DFT results

* Sr2BN2F [Pnma, no. 62]: hybrid DFT (HSE06) volume per atom 16 Å3/atom; vs measured: volume = 16.40 Å³/atom (diffraction)
* Ir7WN16 [P1, no. 1]: DFT (r2SCAN) E_coh per atom 5.29 eV per atom
* BaAgInSn2 [I-4m2, no. 119], (112) face: r2SCAN+rVV10 surface formation energy 0.6 J/m²
* MgV2O5 [Cmcm]: r2SCAN+U+rVV10 ρ 3.42 g/cm³, energy above the convex hull of competing phases 41 meV/atom
* HgCd4Te5 [R3m], interstitial C: r2SCAN+rVV10 effective volume of one added carbon atom -11.9 Å3, net spin moment change of the simulation cell after inserting one carbon atom 0.00 Bohr magnetons
* MgCuIn [F-43m, no. 216]: r2SCAN+rVV10 formation energy per atom -0.1 eV per atom
* HgCrTeO6 [C2/c, no. 15]: r2SCAN+rVV10 volume per atom 13 Å3/atom
* TaV2W2Si10 [C2, no. 5]: DFT (r2SCAN) formation energy per atom -0.4 eV per atom
* tetragonal TlInTe2, neutral V(In) center: DFT (r2SCAN) change in total supercell magnetisation on introducing a vacancy 0.72 Bohr magnetons
* Zn16Si16CSb31 [C2, no. 5], (001) face: DFT (r2SCAN) surface formation energy 0.7 J/m²
* W31Ga [Fm-3m]: DFT (r2SCAN) G-modulus 154 GPa, Young modulus 397 GPa
* Ba3SeO6 [R-3, no. 148]: DFT (r2SCAN) volume per atom 16 Å3/atom
* Ti4CuAg [P4/mmm, no. 123]: DFT (r2SCAN) G-modulus 53 GPa, Young modulus 140 GPa
* Zr2CuGeSi3 [Cmcm, no. 63]: DFT (r2SCAN) degree of elongation of the equilibrium particle shape 1.01, equilibrium morphology flatness 1.058, fractional area of the dominant set of symmetry-equivalent faces on the Wulff polyhedron 18 %, average surface energy of the equilibrium crystal shape 1.67 J/m², ΔEf (5 nm particle) -0.372 eV per atom, sphericity of the Wulff shape 0.95
* B1 BeO: hybrid DFT (HSE06) theoretical electronic band gap 10.4 eV; vs measured: BeO (wurtzite, P63mc): band gap = 10.6 eV
* Sc9Te2 [Cmc21, no. 36]: r2SCAN+rVV10 G-modulus 39 GPa, Young modulus 98 GPa